Computed values

## ordered Al1.5Ga0.5O3 (space group R3)
PBEsol results
length of lattice vector a: 4.832 angstrom
lattice constant c: 13.12 angstrom

## ordered In0.75Al0.25N (space group R3m), Sc_In (site 1 of 3), 1 out of 12
PBE results
length of lattice vector a: 3.442 angstrom
lattice constant c: 34.12 angstrom
average bond length at the dopant site (4 nearest neighbors): 2.094 angstrom
ΔV/V (per-atom volumes): -0.623 %

## BiY2O2 (space group I4/mmm), F_O, 1 in every 10, with -0.75% equibiaxial strain parallel to (001) in the ordered crystal's frame
PBEsol results
length of lattice vector a: 3.808 angstrom
lattice constant c: 13.20 angstrom
average bond length at the dopant site (4 nearest neighbors): 2.324 angstrom
ΔV/V (per-atom volumes): -1.602 %

## Sn3SiGe2C6 (space group Cm), B substituting for Ge, 1 in 6
PBE results
length of lattice vector a: 5.850 angstrom
length of lattice vector b: 10.12 angstrom
lattice constant c: 5.883 angstrom
average bond length at the dopant site (4 nearest neighbors): 1.830 angstrom
ΔV/V (per-atom volumes): -2.393 %

## tetragonal WSi2 (space group I4/mmm), Ta_W, -3.6% biaxial strain in the (001) plane, 1/9 doping
PBEsol results
length of lattice vector a: 3.089 angstrom
lattice constant c: 7.997 angstrom
average bond length at the dopant site (10 nearest neighbors): 2.587 angstrom
ΔV/V (per-atom volumes): 0.508 %

## AgAlSeTe (space group C2)
PBEsol results
length of lattice vector a: 8.646 angstrom
length of lattice vector b: 11.52 angstrom
lattice constant c: 6.044 angstrom
calculated density: 5.267 g/cm3
average nearest-neighbour interatomic distance: 2.527 angstrom
average distance from Al to its 4 nearest neighbors: 2.517 angstrom

## ordered Ge0.1Si0.9 (space group Cm), B_Si (site 6 of 9), B doping level: 11.1%
r²SCAN results
length of lattice vector a: 12.48 angstrom
length of lattice vector b: 3.710 angstrom
lattice constant c: 9.224 angstrom
average bond length at the dopant site (4 nearest neighbors): 2.073 angstrom
ΔV/V (per-atom volumes): -8.756 %

## L12 Pt3Mn (space group Pm-3m)
PBEsol results
length of lattice vector a: 3.869 angstrom
calculated density: 18.36 g/cm3
average nearest-neighbour interatomic distance: 2.736 angstrom
minimum nearest-neighbour distance: 2.736 angstrom
experiment: a = 3.9 Å (cP4)

## SnSi5C6 (space group P3m1)
LDA results
length of lattice vector a: 3.143 angstrom
lattice constant c: 15.52 angstrom

## InTlP2 (space group Cm), Ge_P (next to 1 In and 3 Tl), biaxial ε_∥ = -2% in (11-20) ({110} in cubic indices), 12.5% Ge
PBE results
length of lattice vector a: 7.245 angstrom
length of lattice vector b: 4.373 angstrom
lattice constant c: 7.243 angstrom
average bond length at the dopant site (4 nearest neighbors): 2.620 angstrom
ΔV/V (per-atom volumes): 1.038 %

## Al2NP (space group R3m), Ge_P, 1 out of 7
PBE results
length of lattice vector a: 3.445 angstrom
lattice constant c: 17.82 angstrom
average bond length at the dopant site (4 nearest neighbors): 2.370 angstrom
ΔV/V (per-atom volumes): -0.282 %

## Ge4S2SeTe (space group Pm), I substituting for Te, 1 in 4
r²SCAN+rVV10 results
length of lattice vector a: 4.598 angstrom
length of lattice vector b: 3.766 angstrom
lattice constant c: 10.86 angstrom
average bond length at the dopant site (3 nearest neighbors): 2.996 angstrom
ΔV/V (per-atom volumes): -0.735 %

## BiSbTe3, isolated sheet
PBE results
length of lattice vector a: 4.368 angstrom
length of lattice vector b: 7.584 angstrom
geometric thickness (center to center of the outermost atoms): 7.530 angstrom

## Co2LiO4 (space group P2/m)
PBE results
length of lattice vector a: 4.864 angstrom
length of lattice vector b: 2.830 angstrom
lattice constant c: 5.138 angstrom
experiment: a = 4.865, b = 2.809, c = 5.063 Å (powder, diffraction, on the paper's own axes)

## ordered Sc0.5In0.5N (space group R3m)
PBEsol results
length of lattice vector a: 3.486 angstrom
lattice constant c: 16.87 angstrom
calculated density: 5.271 g/cm3
average nearest-neighbour interatomic distance: 2.102 angstrom
average distance from Sc to its 4 nearest neighbors: 2.096 angstrom

## Mg2SrCO, (11-20) surface slab, around 8 Å in thickness, indices relative to the ordered structure's axes
PBEsol results
length of lattice vector a: 6.405 angstrom
length of lattice vector b: 6.470 angstrom
average nearest-neighbour interatomic distance: 2.148 angstrom
geometric thickness (center to center of the outermost atoms): 6.304 angstrom

## PtSSe (space group P3m1)
PBE+D3(BJ) results
length of lattice vector a: 3.675 angstrom
lattice constant c: 23.62 angstrom

## TaWO4 (space group Cmmm), Br substituting for O (next to 2 Ta and 1 W), 3.12% Br
r²SCAN results
length of lattice vector a: 7.142 angstrom
length of lattice vector b: 7.027 angstrom
lattice constant c: 2.791 angstrom
average bond length at the dopant site (3 nearest neighbors): 2.369 angstrom
ΔV/V (per-atom volumes): 2.669 %

## Pd2Pt3 (space group C2/m)
PBEsol results
length of lattice vector a: 8.687 angstrom
length of lattice vector b: 3.895 angstrom
lattice constant c: 6.151 angstrom
calculated density: 17.94 g/cm3
average nearest-neighbour interatomic distance: 2.740 angstrom
conventional unit cell angle β: 134.8 degrees

## NbSiC2 (space group P3m1), W substituting for Nb (site 1 of 2), 1 in 8
r²SCAN results
length of lattice vector a: 3.208 angstrom
lattice constant c: 10.95 angstrom
average bond length at the dopant site (4 nearest neighbors): 2.022 angstrom
ΔV/V (per-atom volumes): -0.730 %

## ordered Sn0.125Si0.875 (space group P-43m), B_Si (next to 4 Si), 1 out of 28
PBE results
length of lattice vector a: 5.558 angstrom
average bond length at the dopant site (4 nearest neighbors): 2.091 angstrom
ΔV/V (per-atom volumes): -2.893 %

## Ge2Si (space group P2_1/m), As_Si, 1 out of 8
PBE results
length of lattice vector a: 4.055 angstrom
length of lattice vector b: 6.562 angstrom
lattice constant c: 10.54 angstrom
average bond length at the dopant site (4 nearest neighbors): 2.515 angstrom
ΔV/V (per-atom volumes): 1.431 %

## NiPdPtFe (space group Pmmm), Ge_Ni, Ge doping level: 12.5%
PBE results
length of lattice vector a: 3.643 angstrom
length of lattice vector b: 3.877 angstrom
lattice constant c: 3.903 angstrom
average bond length at the dopant site (12 nearest neighbors): 2.728 angstrom
ΔV/V (per-atom volumes): 0.914 %

## CuSnO2 (space group P4mm)
PBE+D3(BJ) results
length of lattice vector a: 3.859 angstrom
lattice constant c: 4.044 angstrom
calculated density: 5.910 g/cm3
average nearest-neighbour interatomic distance: 2.035 angstrom
average layer spacing d_avg: 4.043 angstrom

## Ir2NbHfO8 (space group C2/m), N_O (next to 1 Hf and 2 Ir), N doping level: 12.5%
PBE results
length of lattice vector a: 9.418 angstrom
length of lattice vector b: 6.374 angstrom
lattice constant c: 4.720 angstrom
average bond length at the dopant site (3 nearest neighbors): 2.031 angstrom
ΔV/V (per-atom volumes): 0.866 %

## ordered Sn0.25Ge0.25Si0.5O2 (space group Pmmm)
PBEsol results
length of lattice vector a: 2.870 angstrom
length of lattice vector b: 6.191 angstrom
lattice constant c: 6.297 angstrom

## ordered Ta0.5Nb0.5W2.5Mo0.5 (space group R3m)
r²SCAN results
length of lattice vector a: 4.525 angstrom
lattice constant c: 22.14 angstrom

## Mg2PbI6 (space group Cm)
PBE+D3(BJ) results
length of lattice vector a: 7.319 angstrom
length of lattice vector b: 4.232 angstrom
lattice constant c: 21.07 angstrom
calculated density: 5.213 g/cm3
average nearest-neighbour interatomic distance: 3.026 angstrom
average distance from I to its 3 nearest neighbors: 3.027 angstrom

## AlGa2As3 (space group P3m1)
r²SCAN results
length of lattice vector a: 4.010 angstrom
lattice constant c: 9.818 angstrom
calculated density: 4.750 g/cm3
average nearest-neighbour interatomic distance: 2.453 angstrom
minimum nearest-neighbour distance: 2.451 angstrom

## Mg4SeTe3 (space group P-4m2)
PBEsol results
length of lattice vector a: 4.498 angstrom
lattice constant c: 12.44 angstrom

## zinc-blende Si0.5Ge0.5
PBE results
length of lattice vector a: 5.611 angstrom

## Zn2MgTe3 (space group P3m1)
PBE results
length of lattice vector a: 4.438 angstrom
lattice constant c: 10.94 angstrom
calculated density: 4.784 g/cm3
average nearest-neighbour interatomic distance: 2.697 angstrom
minimum nearest-neighbour distance: 2.674 angstrom